formula & symmetry & system & theory & remark & result & observed \\
\hline
Y3AlGeO8 & Cm & - & DD-r2SCANH & - & calculated band gap 5.64 eV & - \\
InGa3As2Sb2 & Amm2 & at 6 GPa & DFT-r2SCAN & - & lattice constant a 4.138 Å; lattice constant b 8.247 Å; lattice constant c 11.72 Å; density 5.959 g/cm³; mean distance to the nearest neighbour 2.482 Å; shortest distance from Ga to its first shell of neighbours 2.419 Å & - \\
Pt4NbW3 & I4/mmm & - & DFT-PBEsol & - & bulk modulus 307 GPa & - \\
O$_{3}$PbSn & #148 & - & HSEsol & - & calculated smallest direct gap 4.364 eV & O3PbSn (Fd-3m): band gap 2.8 eV (powder, UV-vis diffuse reflectance) \\
CdLa$_{2}$Mg & #123 & - & TM & - & formation energy -0.21 eV per atom & - \\
Ca$_{3}$S$_{4}$Sr & #123 & - & DFT-PBEsol & - & bulk modulus 59 GPa & - \\
Al$_{3}$As$_{3}$GaSb & #156 & - & PET-OMat-S+D3(BJ) (machine-learned potential) & without LO-TO splitting & highest zone-center phonon 366 cm⁻¹ & - \\
LiTiPdAl & F-43m & - & PBEsol on HSE06 bands + SOC & - & electron mobility at 300 K (mean over directions) 35.91 cm²/(V s); hole mobility at 300 K (mean over directions) 55.35 cm²/(V s) & - \\
MgIn5O8 & F-43m & - & HISS & - & density of states within about 0.4 eV of the Fermi level 0.071 states/eV per atom & - \\
LiAlGe & F-43m & - & DFT-PBEsol & - & bulk modulus 60 GPa & - \\
Al$_{3}$Ga$_{2}$N$_{5}$ & #160 & - & DFT-r2SCAN & - & lowest optical phonon at the zone centre (negative if imaginary) 99.38 cm⁻¹; mean electronic relative permittivity 4.683; long-wavelength refractive index (mean over directions) 2.164; birefringence (extraordinary less ordinary index) -0.003 & - \\
chalcopyrite AlAs$_{2}$Ga & - & - & DFT (LDA) & - & volume 22.5 Å³ per atom & - \\